Simulation summary

## RhY2Si2 (space group C2/m)
r2SCAN+rVV10 results
E_surf for the lowest-energy termination of the most easily formed face: 1.29 J/m²
WF of the most easily formed facet in its most stable termination: 2.94 eV

## Cu2MgZrSe4 (space group I-42m)
r2SCAN+rVV10 results
mean atomic volume: 23.7 Å³ per atom

## AlPtZr (space group P-62m)
r2SCAN meta-GGA results
mass per unit volume: 9.78 g/cm3
energy above the convex hull of competing phases: -74 meV per atom
cohesion energy: 6.13 eV/atom
DOS(EF): 0.64 per eV per atom

## Al18Ni9Mn8Ti (space group C2/m)
r2SCAN meta-GGA results
shear modulus: 80 GPa
E: 197 GPa

## γ-Sr2GeSe4
r2SCAN+rVV10 results
mean atomic volume: 28.8 Å³ per atom
observed: volume 28.70 Å³/atom (diffraction)

## Y2Ba2O5 (space group C2/m), (001) slab
r2SCAN meta-GGA results
surface energy: 0.67 J/m²

## Mo3Ir (space group Pm-3n)
DFT (PBEsol) results
mean atomic volume: 15.1 Å³ per atom

## GaIn7O12 (space group C2/c)
r2SCAN meta-GGA results
shear modulus: 68 GPa
E: 179 GPa

## Mn15LuSr8Sb16 (space group Cm)
r2SCAN+rVV10 results
shear modulus: 26 GPa
E: 67 GPa

## In6S7 (space group P2_1/m)
DD-r2SCANH with spin-orbit coupling results
calculated electronic band gap: 0.82 eV
observed: band gap 0.64 eV (single crystal, electrical conductivity and Hall coefficient against temperature)

## Y2Si3O3N4 melilite
r2SCAN+rVV10 results
shear modulus: 104 GPa
E: 260 GPa

## Al16Pd7Nb6 (space group Fm-3m), (110) slab
r2SCAN+rVV10 results
surface energy: 1.83 J/m²

## ZnMg2O3 (space group Cmc2_1), (010) slab
r2SCAN meta-GGA results
IP: 5.65 eV

## SnLiN (space group P6_3mc), (10-11) slab
r2SCAN+rVV10 results
remark: may be polar
surface energy: 0.74 J/m²

## Sc4NiZn (space group F-43m)
r2SCAN meta-GGA results
formation energy from the elements: -0.31 eV/atom

## Ca5Si3 (space group I4/mcm)
r2SCAN meta-GGA results
mean atomic volume: 26.9 Å³ per atom
observed: volume 27.13 Å³/atom (diffraction)